According to SevenNet-l3i5 (machine-learned potential), InGaN2 in P3m1 (+2% biaxial strain in the (0001) plane) has a cell volume per atom of 14.3 A^3/atom. At the DFT-PBEsol level, PbZnS2 in P-4m2, tetragonal shows a cell volume per atom of 25.8 A^3/atom. At the DFT-PBEsol level, AgIn in R-3m (+1% biaxial strain in the (0001) plane) shows a cell volume per atom of 20.3 A^3/atom. According to DFT-PBEsol, rhombohedral BiFeO3 (at 2.5 GPa) has a cell volume per atom of 11.8 A^3/atom. In experiments on BiFeO3 (R3c) at ambient pressure, the volume is 12.46 Å³/atom (298 K, diffraction). At the PET-OMAD-S (machine-learned potential) level, Pt7Au in Fm-3m, cubic shows a cell volume per atom of 15.2 A^3/atom. At the DFT-PBE level, B2 CoAl shows a cell volume per atom of 11.6 A^3/atom. At the Tersoff (force field) level, CSi3 in P-4m2 (at 3 GPa) shows a cell volume per atom of 14.1 A^3/atom. At the EAM (force field) level, FeCoNi in P3m1, trigonal shows a cell volume per atom of 11.2 A^3/atom. At the PET-MAD-S 1.6 (machine-learned potential) level, In2Ga3N2As3 in Imm2, orthorhombic (+1% uniaxial strain along [100]) shows a cell volume per atom of 19.6 A^3/atom. According to DFT-PBEsol, Au4N3Cl3 in C2 (+3% uniaxial strain along [010]) has a cell volume per atom of 18.9 A^3/atom. According to GFN1-xTB (tight binding), ordered Sn0.125Si0.875 in P-43m, cubic has a cell volume per atom of 23.0 A^3/atom. At the DFT (LDA) level, NiAs-type MnSe (-1% biaxial strain in the (0001) plane) shows a cell volume per atom of 17.1 A^3/atom. In experiments on unstrained MnSe (P63mc), the volume is 24.70 Å³/atom (diffraction). At the DFT (LDA) level, hcp Rh in P63/mmc shows a cell volume per atom of 13.3 A^3/atom. As measured, Rh (Fm-3m) has a volume of 13.75 Å³/atom (diffraction). According to AM05, ordered Al0.25Ga0.75N in P3m1, trigonal (-1.5% uniaxial strain along [11-20]) has a cell volume per atom of 11.2 A^3/atom. At the PBE+U level, Ag6FeO4 in P63mc shows a cell volume per atom of 15.2 A^3/atom. At the PBE+U level, LiSr2Mn3O6 in Fmmm, orthorhombic shows a cell volume per atom of 13.4 A^3/atom.